Rb3SbS4 [Pnma] was studied in r2SCAN+rVV10, where its volume equals 32.0 Å³/atom. Measurements on it find a volume of 32.73 Å³/atom (diffraction).